Computed values

Q: What does r2SCAN meta-GGA give for SnTi₂Sr₃O₉ in P3̄m1 (-1.2% uniaxial strain along [11-20])?
A: The a is 5.592 Å, the lattice parameter c is 6.884 Å, the mass per unit volume is 5.577 g/cm^3, the average distance from each atom to its closest neighbor is 2.113 Å, the d_min(O–first shell) is 1.932 Å and the longest O bond length in the first coordination shell is 2.034 Å.

Task: estimate the optB88-vdW result for SnZnCa in P6₃/mmc.
Answer: cell volume per atom 24.6 A^3/atom
Experimentally, SnZnCa (P63mc) has a volume of 23.86 Å³/atom (diffraction).

Task: estimate the HSE06 hybrid DFT result for AlGaBaSe₄ in P4/nbm (+1.5% biaxial strain in the (001) plane).
Answer: calculated minimum direct energy gap 3.186 eV, energy relative to the unstrained structure 2.208 meV/atom and avg. in-plane stress (+ = tension) 0.781 GPa

Task: estimate the DFT (PBEsol) result for GaPt₂Zr₂Sb in I4̄2d (+1.6% uniaxial strain along [110]).
Answer: frequency of the lowest Γ-point optical mode (negative values denote imaginary frequencies) 95.79 cm⁻¹

Task: estimate the SCAN+rVV10 result for Al₂Rh₃PdTa₂ in I4mm.
Answer: electronic DOS in a window of about ±0.4 eV centered on the Fermi energy 0.356 states/eV per atom and energy relative to the composition-weighted average of TaRh₂Al and TaPd₂Al in their P4/mmm forms -14.27 meV/atom

Task: estimate the PET-MAD-S 1.6 (machine-learned potential) result for SrZrO3 in Pnma (+6.75% shear strain between [010] and [100]).
Answer: energy relative to the unstrained structure 17.90 meV/atom and shear stress 6.082 GPa

Task: estimate the PET-OMat-S (machine-learned potential) result for D03 AlCu₃.
Answer: cell volume per atom 12.4 A^3/atom

Q: What does PET-OMAD-S (machine-learned potential) give for Zn₇CdS₆Se₂ in P3m1 (remark: without LO-TO splitting)?
A: The highest Γ-point phonon frequency is 342 cm⁻¹.

Task: estimate the BLYP result for CdNa₂I₄ in Cmmm.
Answer: calculated energy gap 2.37 eV

Q: What does HSE06 hybrid DFT give for fergusonite NbLuO₄?
A: The calculated minimum direct energy gap is 5.420 eV.

Task: estimate the DFT (PBEsol) result for BaGa4Ge3 in P4/mmm.
Answer: compression modulus 57 GPa

Q: What does MACE-MPA-0 (machine-learned potential) give for Zr₂Sc in I4/mmm?
A: The compression modulus is 61 GPa.